Simulation summary

Task: estimate the r2SCAN+rVV10 result for In4GeSb2Te (space group I-42m).
Answer: shear modulus of elasticity 21 GPa and modulus of elasticity 56 GPa

Task: estimate the Boltzmann equation in r2SCAN+rVV10 result for PbS (space group Pnma).
Answer: Wigner coherence term as a fraction of the total lattice thermal conductivity at room temperature (r2SCAN, Boltzmann transport) 10.00 %, max-to-min anisotropy ratio of the phonon thermal conductivity at room temperature from r²SCAN BTE calculations 2.80, lattice thermal conductivity along the least conductive direction at room temperature (BTE, r2SCAN) 0.83 W m-1 K-1, mean fractional phonon linewidth at room temperature from r²SCAN Boltzmann transport calculations 5.20 % and average κ_L at room temperature (BTE, r2SCAN) 1.78 W m-1 K-1
Experimentally, PbS (Fm-3m) has a thermal conductivity of 2.3 W/(m K) (polycrystal, 295 K, laser flash).